Computed values

compound; space group; method; remark; result; observed
GeSe2; Ibam; HSE06; -; "theoretical Eg^dir 1.96 eV; theoretical SOC-corrected band gap 1.75 eV"; "GeSe2 (P21/c): band gap 2.5 eV (crystalline); GeSe2 (amorphous): optical gap 2.24 eV (298 K, approximate)"
Nb3Br8; R-3m; HSE06; -; theoretical Eg^dir 1.26 eV; optical gap 0.37 eV (layer-dimerized low-temperature phase, single crystal, FTIR transmission spectroscopy)
C11H15NO7S2V; P-1; HSE06; -; theoretical Eg^dir 3.61 eV; -
CoAmO3; C2/m; HSE06; -; theoretical Eg^dir 2.57 eV; -
TlHgPS4; P21/m; HSE06; -; "theoretical Eg^dir 2.11 eV; theoretical SOC-corrected band gap 1.94 eV; theoretical minimum vertical band gap in the presence of SOC 2.07 eV"; -
Ni2Al2Se5; P-3m1; HSE06; -; theoretical Eg^dir 2.16 eV; -
Na2NiCoF8; Cmmm; r²SCAN+U; -; theoretical Eg^dir 1.77 eV; -
ZnBeGe2N4; I-4; GW (G0W0@r²SCAN); -; "theoretical Eg^dir 4.13 eV; Z factor at the valence band edge 0.79; QP renormalization factor Z_CBM 0.82; theoretical SOC-corrected band gap 4.13 eV; theoretical minimum vertical band gap in the presence of SOC 4.13 eV"; -
TlSr2NdCu2O7; Pmm2; HSE06; 4f levels left out; "theoretical Eg^dir 2.96 eV; theoretical SOC-corrected band gap 2.28 eV"; -
Ba2CuAsO; P21/m; r²SCAN+rVV10; -; theoretical Eg^dir 0.67 eV; -
PbEuZr2O6; Imm2; r2SCAN; -; "theoretical Eg^dir 0.34 eV; theoretical SOC-corrected band gap 0.00 eV"; -
EuRhTeO6; P-31c; HSE06; -; theoretical Eg^dir 1.54 eV; -
Bi2O(SeO4)2; P-1; HSE06; -; "theoretical Eg^dir 4.57 eV; theoretical SOC-corrected band gap 4.06 eV; theoretical minimum vertical band gap in the presence of SOC 4.07 eV"; -
K3ErTm2Se6; C2/m; HSE06; 4f levels left out; theoretical Eg^dir 3.34 eV; -
ordered Mg0.5Zn0.5Te; I-42d; HSE06; -; "theoretical Eg^dir 2.79 eV; theoretical SOC-corrected band gap 2.50 eV; theoretical minimum vertical band gap in the presence of SOC 2.50 eV"; -
BaCd2F6; P-31m; HSE06; -; "theoretical Eg^dir 6.42 eV; theoretical SOC-corrected band gap 6.22 eV"; -